{"compound": "Mg1 Pb2 S2 Se1", "space_group": "P3m1", "method": "DFT (PBE)", "volume [Å3/atom]": 25}
{"compound": "Al1 Pt3 Zn2", "space_group": "P4/mmm", "method": "DFT (PBE)", "volume [Å3/atom]": 15}
{"compound": "Ge1 Sn1", "space_group": "P6_3mc", "method": "r2SCAN meta-GGA", "volume [Å3/atom]": 29}
{"compound": "ZrGeO4", "space_group": "P-4m2", "experiment": "ZrGeO4 (I41/a): volume = 10.41 Å³/atom (diffraction)", "method": "DFT (PBE)", "volume [Å3/atom]": 11}
{"compound": "Zr2Si3C2Ge3", "space_group": "R3m", "method": "DFT (PBE)", "volume [Å3/atom]": 18}
{"compound": "Ag1 H2 N1", "space_group": "I-4", "method": "DFT (PBEsol)", "volume [Å3/atom]": 11}
{"compound": "WMo3O12", "space_group": "Pm", "system": "-1.2% uniaxial strain along [100]", "method": "rev-vdW-DF2", "volume [Å3/atom]": 13}
{"compound": "Al4 Ta1 Ti1", "space_group": "Amm2", "system": "under biaxial strain of -2% in the (010) plane", "method": "DFT (PBE)", "volume [Å3/atom]": 16}